DFT results

With PET-OMat-S (machine-learned potential), we obtain for Ba2 O6 Pb1 Ti1 (#123) an atomic volume of 14.8 Å³/atom.

With GGA-PBE, we obtain for cubic perovskite STO an atomic volume of 12.3 Å³/atom. When it is measured, the volume is 11.91 Å³/atom (diffraction).

With PW91, we obtain for PtNi3Ge4 (Pm) an average DOS within approximately ±0.2 eV of the Fermi level of 0.358 states/eV per atom.

With RPBE, we obtain for an isolated sheet of Hf1 P1 Te2 Ti1 an average DOS within approximately ±0.2 eV of the Fermi level of 0.434 states/eV per atom.